Simulation summary

Compound & Space group & Case & Theory & Remark & Result & expt. \\
\hline
α-GeTe & R3m & - & SCAN & - & mean atomic volume 27 A^3/atom & GeTe (Fm-3m): volume 26.81 Å³/atom (diffraction) \\
orthorhombic PdGe & - & - & r2SCAN & doubtful: it includes the strain energy of another functional's geometry & formation energy from the elements -0.4 eV atom⁻¹ & - \\
ordered Mg$_2$Sn$_{0.5}$Si$_{0.5}$O$_4$ & P3m1 & ε_[0001] = +1%, uniaxial & HSE06@PBE & - & calculated min. direct gap 4.676 eV & - \\
Ru$_2$Co$_2$CuAl$_3$ & P2/m & biaxial ε$_∥$ = -1.5%, (001) plane & PBE & - & longest Co–X distance (X = first-shell neighbor) 2.539 Å; out-of-plane strain normal to (001) 1.785 % & - \\
B20 MnSi & - & - & PBEsol & - & D(E) averaged from about 0.2 eV below to about 0.2 eV above E$_F$ 0.683 states/eV per atom; spin polarization near the Fermi level -36.50 %; maximum local spin moment 0.933 Bohr magnetons & ordered moment 0.4 μB (cubic B20, for Mn, 0 K) \\
cubic SrRuO3 & Pm-3m & - & PBE & not the ground state & D(E) averaged from about 0.2 eV below to about 0.2 eV above E$_F$ 0.503 states/eV per atom; spin polarization near the Fermi level 1.36 % & - \\
MnSnNP & P3m1 & ε_[1$\bar{1}$00] = +0.5%, uniaxial & PBEsol & - & mean atomic volume 16 A^3/atom & - \\
SrCaNCl & R3m & biaxial ε$_∥$ = +2.4%, (0001) plane & PBE & - & out-of-plane strain normal to (0001) -1.251 % & - \\
ZnIn$_4$SnN$_6$ & Cm & - & optB88-vdW & - & formation energy from the elements 0.0 eV atom⁻¹ & - \\
ordered Ge$_{0.2}$Si$_{0.8}$C & R3m & - & PET-OMAD-S (machine-learned potential) & - & incompressibility 206 GPa & - \\
InGa$_5$Te$_6$ & Cm & - & r²SCAN+D3(BJ) & - & mean atomic volume 31 A^3/atom & - \\
AlBN$_2$ & P$\bar{4}$m2 & - & PBE & - & a-axis lattice constant 2.813 Å; c lattice constant 4.142 Å; ρ$_{calc}$ 3.334 g/cm3; mean nearest-neighbour (NN) spacing 1.703 Å; smallest first-neighbour distance of nitrogen 1.654 Å; longest N–X distance (X = first-shell neighbor) 1.850 Å & - \\
rutile SnO$_2$ & - & - & HSE06@PBE & - & calculated min. direct gap 2.335 eV & band gap 3.6 eV (300 K, optical) \\
Al$_2$O$_3$ & R3m & ε_[0001] = +2.4%, uniaxial & PBE+D3 & doubtful & strain energy 5.794 meV per atom; σ$_{uniaxial}$ (tensile > 0) 8.294 GPa & - \\
ordered Mg$_{0.25}$Zn$_{0.75}$O & Amm2 & ε_[100] = +1%, uniaxial & PBEsol & - & m$_e$* 0.21 mₑ & - \\
MgCd$_2$PAs & P3m1 & ε_[11$\bar{2}$0] = +3.6%, uniaxial & SCAN & - & strain energy 4.113 meV per atom; σ$_{uniaxial}$ (tensile > 0) 1.823 GPa & - \\